Q: What does LDA give for monoclinic intermetallic Y₃Mg₄Al₂ (C2/m)?
A: The volume is 22.9 Å³/atom.

Task: estimate the r²SCAN result for monoclinic intermetallic Ni₃Pd₃Sn₂ (P2₁/m).
Answer: volume 14.5 Å³/atom

Task: estimate the GGA-PBEsol result for monoclinic intermetallic MoAu₃Ni (C2/c).
Answer: volume 15.3 Å³/atom

Task: estimate the rev-vdW-DF2 result for NbVI6 (P-31m) (-1.5% uniaxial strain along [11-20]) (remark: doubtful: the cell isn't fully relaxed).
Answer: volume 34.3 Å³/atom

Q: What does r²SCAN give for BaSiF (R-3m)?
A: The volume is 23.0 Å³/atom.

In experiments on ZrC (Fm-3m), the volume is 12.98 Å³/atom (298 K, diffraction).
Task: estimate the GGA-PBEsol result for cubic ZrC.
Answer: volume 12.7 Å³/atom

Task: estimate the r2SCAN+rVV10 result for triclinic C₂H₈ClNOGe (P1̄).
Answer: volume 10.8 Å³/atom

Q: What does PET-OMAD-S (machine-learned potential) give for rhombohedral magnesium sulfide MgS₂ (R3̄m)?
A: The volume is 20.2 Å³/atom.